Calculated properties

Compound; Symmetry; System; Method; Remark; Result; measured
B1 P1 Ta2(11-20) slab; R-3m, rhombohedral; 10.0 Å thick film; PBE; -; average DOS within approximately ±0.2 eV of the Fermi level 0.372 states/eV per atom; -
tetragonal gamma-LiAlO2(001) slab; -; 11.0 Å thick film; HSE06; -; VBM depth below vacuum 7.51 eV; -
ordered Sc0.6Al0.4N(001) slab; Immm, orthorhombic; 22.8 Å thick film; PBE; -; calculated band-gap energy 0.52 eV; -
Co2NiRuSi8; I4/mmm; -; PET-OMat-S (machine-learned potential); -; "GH 53.88 GPa; VRH Young's modulus 145.3 GPa; frequency of the highest optical mode at Γ in the computed cell 387.2 1/cm; mixing energy relative to CoNiSi4 and CoRuSi4 in the P4/mmm structure -2.417 meV per atom"; -
Ge2 Ta1(001) slab; Fddd, orthorhombic; 4.4 Å thick film; PBE; doubtful: it includes the strain energy of another functional's geometry; surface energy per unit area 1.46 J m⁻²; -
Te1 Zn1(110) slab; -; 6.5 Å thick film; PBEsol; doubtful: it includes the strain energy of another functional's geometry; surface energy per unit area 0.43 J m⁻²; surface energy = 0.56 J/m² ((110) face, fracture energy, fracture experiments)
Ba1 O3 Ti1; Pm, monoclinic; La_Ba defect, 1/6 substitution; MACE-MPA-0 (machine-learned potential); -; energy of substitution -1.58 eV; -
K1 O3 Ta1; Pm-3m, cubic; neutral v_K defect, supercell size: 35 atoms; r2SCAN; -; "average nearest-neighbor outward relaxation at the defect site 0.028 Å; maximum host-atom displacement 0.030 Å"; -
L12 Fe3Pt; Pm-3m; (111) surface, 6.4 Å film; PBEsol; -; "average DOS within approximately ±0.2 eV of the Fermi level 1.311 states/eV per atom; spin polarization around the Fermi energy -64.01 %; largest on-site spin moment 2.801 μ_B"; -
Ga1 O4 Y1 Zn1; R3m, rhombohedral; Al_Zn defect, 1/4 substitution; PBEsol; -; energy of substitution -2.32 eV; -
Sc2BiO4Br; P4/mmm; -; MACE-MPA-0 (machine-learned potential); without LO-TO splitting; maximum zone-center phonon frequency (no LO-TO splitting) 475 1/cm; -
Ba4 O12 Ti3 Zr1; Im-3m, cubic; -; HSEsol; doubtful: it includes the strain energy of another functional's geometry; mixing energy relative to BaTiO3 and BaZrO3 in the Pm-3m structure 5.682 meV per atom; -
C2 Mo1 Si1; P-4m2, tetragonal; neutral Si_Mo defect, supercell size: 32 atoms, reference: pure elements; MACE-MPA-0 (machine-learned potential); -; ΔEf -0.79 eV; -
Na2 S1; Pnma, orthorhombic; Ca_Na defect (3-fold site), 1/16 substitution; PBEsol; -; energy of substitution -0.02 eV; -
cubic Hf3N4; I-43d; C substituting for N, 1 in 16; r2SCAN; -; energy of substitution 3.65 eV; -
ordered In0.75Ga0.25Se; Cm, monoclinic; 2D sheet, 1L; HSE06@PBE; -; calculated band-gap energy 2.29 eV; -
Ba1 F8 Pb1 Sn2; C2/m, monoclinic; 2D sheet, 2 monolayers; rev-vdW-DF2; -; VBM depth below vacuum 6.07 eV; -
Si7 Sn5; P3m1, trigonal; neutral F_i defect, 36-atom supercell, Sn-rich conditions; SevenNet-l3i5 (machine-learned potential); -; ΔEf -2.47 eV; -
Al1 N1(110) slab; Fm-3m, cubic; 8.6 Å thick film; PBEsol; -; VBM depth below vacuum 4.58 eV; Al1 N1 (P63mc): ionisation energy = 9.5 eV (air-exposed epitaxial film, unchanged after sputter and anneal, synchrotron ARUPS)
rock-salt AgCl; Fm-3m; neutral Cl interstitial, 32-atom cell, Ag-rich; r²SCAN+D3(BJ)-ATM; -; ΔEf 2.20 eV; -
Ge3Si3N8; R-3m; neutral Ge vacancy (4-fold site), 28-atom cell; PBE+D3(BJ); -; "calculated largest energy gap near the Fermi level 2.225 eV; calculated HOMO-LUMO gap 0.000 eV"; -
orthorhombic TiNiSi(100) slab; Pnma, orthorhombic; 12.3 Å thick film; LDA; doubtful: it includes the strain energy of another functional's geometry; surface energy per unit area 3.08 J m⁻²; -
ordered RuP0.5As0.5(010) slab; Pmc21, orthorhombic; 13.0 Å thick film; PBE; -; surface energy per unit area 1.86 J m⁻²; -
BaCdSbF; P4/nmm; (100) surface, 4.6 Å film; PBE; -; "mean nearest-neighbour (NN) spacing 2.695 Å; vertical distance between the film's topmost and bottommost nuclei 3.389 Å"; -
zincblende ZnS(110) slab; -; 7.6 Å thick film; PBE0@PBE; -; VBM depth below vacuum 7.28 eV; ionisation energy = 7.5 eV ((110) face, photoemission)
pyrite-type MgTe2; -; As_Te defect, 1/16 substitution; PBE; doubtful; "net magnetic moment of the simulation cell (spin only) 0.351 μ_B; largest on-site spin moment 0.055 μ_B"; -
O5 Ta2(010) slab; Pmmn, orthorhombic; 19.7 Å thick film; PBE; -; surface energy per unit area 0.60 J m⁻²; -
Bi2 Mn1 Te4; R-3m, rhombohedral; neutral Te_Mn defect, supercell size: 28 atoms, reference: pure elements; LDA; doubtful: it includes the strain energy of another functional's geometry; ΔEf 0.76 eV; -
GeSi5N8; I-4; neutral N interstitial, 28-atom cell; LDA; -; "net magnetic moment of the simulation cell (spin only) 1 μ_B; largest on-site spin moment 0.436 μ_B"; -
MgZn4O5; I-4; (100) surface, 14.4 Å film; PBE; -; calculated band-gap energy 1.24 eV; Zn0.8Mg0.2O (alloy, wurtzite, P63mc): optical gap = 3.75 eV (film, 300 K, nominal composition, Mg fraction 0.1725 by EDX, Tauc plot of absorption)
ordered Si0.5Ge0.5(11-20) slab; P3m1, trigonal; H-capped slab of thickness 8.0 Å; LDA; -; EA 3.59 eV; -
Cs4 Hg2 S3 Te1; Pm, monoclinic; -; PET-MAD-S 1.6 (machine-learned potential); doubtful: the cell and its end members may not have kept one structure; mixing energy relative to Cs2HgS2 and Cs2HgTe2 in the Pbam structure 9.965 meV per atom; -